DFT results

Ga3InNAs3 (space group Amm2, #38) by r2SCAN+SOC => density of states within about 0.2 eV of the Fermi energy 0.167 states/eV per atom
ZrSe (space group P4/nmm) by SOGGA11 (remark: doubtful: it relaxed to a cell whose proportions differ from the given one's by over 8%) => density of states within about 0.4 eV of the Fermi energy 0.646 states/eV per atom
CaLaPdAu (space group F-43m, #216) by LDA => volume per atom 23 Å³/atom
Al4N3P (space group P-43m, #215) by PET-MAD-S 1.6 (machine-learned potential) => empirically predicted hardness HV 15.27 GPa, polycrystalline longitudinal sound velocity 10.10 km s⁻¹, polycrystalline shear wave velocity 5.825 km s⁻¹, Debye temperature derived from elastic moduli 827.4 K
ScNbMoGa (space group P4mm, #99), (110) in-plane biaxial strain of +1% by HISS => density of states within about 0.2 eV of the Fermi energy 0.414 states/eV per atom, avg. Fermi velocity vF 4.631 10⁵ m/s, strain energy 0.750 meV per atom, mean in-plane stress σ∥ (positive = tensile) 1.174 GPa
double perovskite Ba2LuBiO6 by PBEsol => mean electronic dielectric constant ε∞ 5.145, isotropically averaged refractive index n(λ → ∞) 2.268, birefringence Δn (ne − no) 0.000
NbWSi (space group Fmmm, #69), in the unit cell of HfWSi by r2SCAN+SOC => calculated energy band gap 0.0 eV
Ca2AlSi (space group Amm2, #38), in the unit cell of Ca2GaSi by PBEsol => density of states within about 0.2 eV of the Fermi energy 0.373 states/eV per atom, avg. Fermi velocity vF 3.815 10⁵ m/s, unscreened plasma energy averaged over polarisation directions 2.576 eV, orientation-averaged ρλ product 31.69 10⁻¹⁶ Ω m²
HfTi2N2 (space group Immm, #71), at a pressure of 2.5 GPa by r2SCAN => d_max from Ti to its first coordination shell 2.093 angstrom, ΔV/V0 -1.161 %
1T-hafnium diselenide (space group P-3m1, #164), applied [1-100]–[11-20] shear of +5.4% by HSE06 => calculated Eg (direct) 1.814 eV; vs experimental value: unstrained HfSe2 (1T, P-3m1): smallest direct gap = 2.02 eV (reflectivity)
Hg2MnZnS2Se2 (space group P1, #1) by PBEsol+U => calculated energy band gap 0.4 eV
MnAu5 (space group P-62m, #189), at a pressure of 3 GPa by LDA => total magnetic moment per atom 0.7 μ_B/atom
MgCdZn2Se2S2 (space group C2, #5), (001) in-plane biaxial strain of -1.5% by HSE06 => calculated Eg (direct) 2.749 eV, strain energy 2.828 meV per atom, mean in-plane stress σ∥ (positive = tensile) -1.289 GPa
Ge3SeTe2 (space group P3m1, #156), (0001) in-plane biaxial strain of -1.2% by HSE06 (remark: without LO-TO splitting) => ω_max(Γ) 202 cm^-1
AlIn3N2PAs (space group P1, #1), [001] axis strained uniaxially by -3% by HSE06 => calculated Eg (direct) 1.064 eV, strain energy 6.659 meV per atom, uniaxial stress σ (positive in tension) -3.646 GPa
KLaCs2I6 (space group R3, #146) by PET-OMAD-S+D3(BJ) (machine-learned potential) (remark: doubtful: it relaxed to a cell whose proportions differ from the given one's by over 8%) => formation energy -1.7 eV per atom